At the r²SCAN level, WNbMoAl (space group P4mm) (in the unit cell of TiNbMoAl) (remark: doubtful) shows a Drude plasma energy ħω_p along the c axis of 3.786 eV. According to HISS, InSnTe₃ (space group P-31m) has a computed min. direct gap of 1.208 eV. At the PBEsol level, YAgOS (space group R-3m) (remark: without LO-TO splitting) shows a highest optical phonon frequency at Γ of 478 cm-1. According to vdW-DF2, Cs₂ZrCl₄Br₂ (space group C2/m) has a θD from elastic constants of 147.2 K. According to r²SCAN, CuCNS (space group P6₃mc) (+1% (10-10) biaxial strain, out-of-plane dimension fixed) (remark: without LO-TO splitting) has a highest optical phonon frequency at Γ of 2193 cm-1. Experiment gives unstrained CuCNS (3-layer polytype, R3m) a highest zone-centre phonon of 2173 cm⁻¹ (powder, Raman). At the rVV10 level, TiP₂O₆F₂ (space group P-3m1) (remark: doubtful) shows a me* of 1.41 m_e. According to HSE06, NiCrF6 (space group R-3) has a magnetic moment of 0.00 Bohr magnetons per atom. At the SCAN0 level, AgAl₂S₃I (space group Cm) shows a computed bandgap energy of 3.90 eV.